First-principles data

CaC4Se4 in I41/amd | RS-DDH | calculated band gap: 1.9 eV
CsF3 in R-3m | GGA-PBEsol | calculated band gap: 2.2 eV
AgBC4P2N2 in Cmm2 | r²SCAN | calculated band gap: 3.5 eV
LuNbN2 in P63/mmc | TPSS (remark: doubtful: the gap is so narrow that the bands may be crossed or inverted) | calculated band gap: 0.1 eV
Pd2Au in Immm | HSE | calculated band gap: 0.0 eV
Bi2OS2 in P4/nmm | r2SCAN+D3(BJ)+SOC | calculated band gap: 0.5 eV [experiment: band gap 0.99 eV (tetragonal layered, CeOBiS2 type, powder, diffuse reflectance)]
BaO2 (barium peroxide) in Cmcm | HSE (remark: doubtful: it relaxed to a cell whose proportions differ from the given one's by over 8%) | calculated band gap: 4.1 eV
In2SSe2 in Cc | DFT-LDA | calculated band gap: 0.7 eV
TaTiGe in P-62m, on the lattice of ZrTiGe | r²SCAN | calculated band gap: 0.0 eV
VAg4 in C2/m | DFT-LDA | calculated band gap: 0.0 eV
TiCo2Pt in P4/mmm, -0.75% biaxial strain in the (001) plane | GGA-PBEsol | calculated band gap: 0.0 eV
AcAg2BSe3S in P1 | HSE (remark: doubtful) | calculated band gap: 1.2 eV
LaIrPt in Imma, on the lattice of LaIrNi | HSEsol | calculated band gap: 0.0 eV
alpha-lead(IV) oxide in Pbcn, +1% uniaxial strain along [100] | DFT-LDA | calculated band gap: 0.0 eV [experiment: unstrained PbO2 (β, P42/mnm): optical gap 1.7 eV]
CsNa2RhCl6 in R-3, at 8 GPa | DFT-LDA | calculated band gap: 1.8 eV
Pd5ZnP in P4/mmm | HSE | calculated band gap: 0.0 eV
Ti4AuC2S in P-6m2, on the lattice of V4AuC2S | HSE | calculated band gap: 0.0 eV
ZrTaP in P-62m | r²SCAN | calculated band gap: 0.0 eV
BaAgZn2Ga in Imm2, at 4 GPa | HSEsol+SOC | calculated band gap: 0.0 eV
BP (boron phosphide) in P-6m2, -1% uniaxial strain along [1-100] | r2SCAN+rVV10 | calculated band gap: 0.8 eV [experiment: unstrained BP (adamantine, F-43m): band gap 2.0 eV (300 K)]
InBiO2 in P63/mmc, -2.4% biaxial strain in the (11-20) plane | HSE | calculated band gap: 0.0 eV
La2O2Se (lanthanum oxyselenide) in P-3m1, at 2 GPa | HSEsol | calculated band gap: 3.3 eV
CdHg2SeTe2 in I-4m2 | HSE | calculated band gap: 0.4 eV
PdCuZn2 in Fm-3m, on the lattice of PdCuAl2 | HISS | calculated band gap: 0.0 eV
ZrTi2TaN4 in P2/m | GGA-PBEsol | calculated band gap: 0.0 eV
Si2CGe in I-42d, -0.75% biaxial strain in the (001) plane | r2SCAN0 | calculated band gap: 2.0 eV
MgHfSe3 in R-3 | HSE | calculated band gap: 2.0 eV
BaCrF6 in R-3m | WC | calculated band gap: 0.0 eV
RbK2ReO4 in I-4, at 5 GPa | GGA-PBEsol | calculated band gap: 2.2 eV
PdInSn in P42/mmc | HSE | calculated band gap: 0.0 eV
AgTl3As2Se2 in P-4m2, on the lattice of AgIn3As2Se2 | PBEsol0 (remark: doubtful: the run may have ended in a false, metastable or unconverged electronic or spin state) | calculated band gap: 0.7 eV
In2Ga3BP6 in Pmm2 | rev-vdW-DF2 | calculated band gap: 0.4 eV